{"compound": "Al2 Ir1 Ta1", "space_group": "I-4m2, No. 119", "system": "uniaxial [110] strain of -2.4%", "method": "MACE-MPA-0 (machine-learned potential)", "volume [Å³/atom]": 15.2}
{"compound": "Y2O3 (yttrium sesquioxide)", "space_group": "R-3, No. 148", "system": "at p = 2 GPa", "method": "DFT-PBEsol", "volume [Å³/atom]": 14.9, "experiment": "Y2O3 (Ia-3) at ambient pressure: volume 14.81 Å³/atom (diffraction)"}
{"compound": "Mo1 O6 Pb1 Sr2", "space_group": "Fm-3m, No. 225", "method": "HSE06@PBE", "theoretical band gap [eV]": 1.57}
{"compound": "LaLuO3", "space_group": "P3m1", "system": "+1.6% biaxial strain in the (0001) plane, other dimensions held", "method": "DFT-PBEsol", "lowest zone-center optical phonon frequency (negative if imaginary) [cm-1]": 95.58}
{"compound": "Hf3 Nb1 O8", "space_group": "Cmmm, No. 65", "method": "MACE-MPA-0 (machine-learned potential)", "remark": "without LO-TO splitting", "highest phonon wavenumber at q = 0 (without LO–TO splitting) [cm-1]": 656}
{"compound": "Ge1 O4 Si1", "space_group": "P2_1, No. 4", "system": "+1.5% biaxial strain parallel to (001), zero out-of-plane strain", "method": "DFT-PBE", "hole eff. mass (directional harmonic avg.) [m_0]": 2.829}
{"compound": "Lu2 Mo1 N2 O2", "space_group": "P-6m2, No. 187", "method": "DFT-PBEsol", "remark": "doubtful", "spin polarization near EF [%]": 6.16}
{"compound": "Mn3 Pt1", "space_group": "P-4m2, No. 115", "method": "DFT-PBEsol", "a-axis lattice constant [angstrom]": 3.660, "c lattice constant [angstrom]": 3.761, "crystallographic density Dx [g/cm^3]": 11.86, "mean distance to the closest neighbouring atom [angstrom]": 2.572}